Compound & Symmetry & Case & observed & Method & Remark & Result \\
\hline
Cd5SeTe4 & P3m1, trigonal & - & - & r2SCAN+rVV10 & - & mean atomic volume 33.3 Å3/atom \\
LiSSbSe & Pnma, orthorhombic & - & - & r2SCAN+rVV10 & - & density 4.23 g/cm³; energy above the convex hull of competing phases 6 meV atom⁻¹; atomization energy per atom 3.31 eV atom⁻¹ \\
Ba2In2Pd3PtTl2 & Pm, monoclinic & (11-2) face & - & RPBE & on the second side of (11−2), C next to Pt, O to Ba, In and Pd & E_ads(dissociated CO2, adjacent fragments, RPBE) 0.13 eV \\
pure-silica chabazite (silicon(IV) oxide) & - & (11-20) face & SiO2 (quartz, P3121): surface energy 0.76 J/m² (single crystal, (11-20) face, 298 K, double cantilever cleavage) & r²SCAN & - & surface energy per unit area 0.95 J m⁻² \\
Al5O6(AsO4) & Pmn21 & neutral O vacancy & - & r²SCAN & - & M_tot(with vacancy) − M_tot(pristine) 0.00 μ_B \\
CoO2 & P-3c1 & - & CoO2 (Cm): volume 10.12 Å³/atom (diffraction) & r2SCAN+U+rVV10 & - & mean atomic volume 10.3 Å3/atom \\
Rb13Ag2P5 & P63/mmc & temperature: 300, doping: 20 & - & scattering in proportion to the density of states in r2SCAN with spin-orbit coupling & - & Seebeck coefficient at 300 K and an electron concentration of 10²⁰ cm⁻³ with a scattering rate proportional to the density of states -16 μV K⁻¹; p-type Seebeck coefficient S (10²⁰ cm⁻³, 300 K, DOS-proportional scattering) 197 μV K⁻¹ \\
Al2Te5 & C2/c, monoclinic & - & - & r2SCAN+rVV10 & - & sliding energy barrier 1.47 meV Å⁻²; sliding energy barrier (higher value if there are two interlayer gaps) 1.47 meV Å⁻² \\